Computed values

[revTPSS] hexagonal BAs (P6₃/mmc, no. 194): average volume per atom = 12.2 A^3/atom [lab value: BAs (F-43m): volume = 13.63 Å³/atom (diffraction)]
[GGA-PBEsol] monoclinic Si (C2/m, no. 12) (remark: without LO-TO splitting): top zone-centre optical mode = 533 cm-1 [lab value: Si (Fd-3m): highest zone-centre phonon = 520 cm⁻¹ (Raman scattering)]
[HSE] rhombohedral NaTaSe₃ (R3c, no. 161): calculated direct band gap = 1.094 eV
[LDA] hexagonal Ni₄InBi (P6̄m2, no. 187) (remark: doubtful: it includes the strain energy of another functional's geometry): formation enthalpy = 0.13 eV atom⁻¹
[GFN1-xTB (tight binding)] HfZr2TiSe8 (P2/m), +0.5% biaxial strain in the (100) plane: calculated E_g = 0.00 eV
[GGA-PBE] hexagonal Ta₅N₆ (P6₃/mcm, no. 193): lattice constant a = 5.218 Å, cell length c = 10.45 Å, density = 13.33 g/cm³, ⟨d_NN⟩ = 2.155 Å, minimum distance from N to its nearest neighbors = 2.142 Å, d_max from N to its first coordination shell = 2.206 Å [lab value: a = 5.176, c = 10.353 Å (diffraction)]
[GGA-PBE] MgBi2O5 (Cmcm), at 3 GPa (remark: doubtful: the cell isn't fully relaxed): N(E) within ~0.4 eV of E_F = 0.320 states/eV per atom
[GGA-PBEsol] Al2O3 (R3m): average volume per atom = 9.1 A^3/atom [lab value: Al2O3 (R-3c): volume = 8.47 Å³/atom (diffraction)]
[HSE06@PBE] BiSbTe3, sheet, +3.2% biaxial strain in its plane: E_vac − E_VBM = 5.44 eV
[CHGNet 0.3.0 (machine-learned potential)] tetragonal CaH₂GeO₄ (I4̄2d, no. 122), at 6 GPa: average volume per atom = 9.9 A^3/atom
[GGA-PBEsol] orthorhombic Sr₃Ir₂O₇ (Ccce, no. 68), -1% uniaxial strain along [100] (remark: doubtful): N(E) within ~0.4 eV of E_F = 0.512 states/eV per atom
[GGA-PBE] TaW2MoSe8 (P-6m2) (remark: doubtful: it includes the strain energy of another functional's geometry): formation enthalpy = -0.62 eV atom⁻¹
[GGA-PBE] MgBeTe4 (P21/c): average volume per atom = 26.4 A^3/atom
[PET-MAD-S 1.6 (machine-learned potential)] beta-NiAl, +0.8% biaxial strain in the (110) plane: average volume per atom = 11.9 A^3/atom [lab value: unstrained NiAl (Pm-3m): volume = 11.96 Å³/atom (diffraction)]
[PET-OMat-S (machine-learned potential)] BaMo6S8 (R-3), +1.6% biaxial strain in the (0001) plane: average volume per atom = 20.7 A^3/atom [lab value: unstrained BaMo6S8 (R-3): volume = 19.54 Å³/atom (177 K, diffraction)]
[CHGNet 0.3.0 (machine-learned potential)] cubic ordered Ni₂Si₀.₅Ge₀.₅O₄ (F4̄3m, no. 216): average volume per atom = 10.0 A^3/atom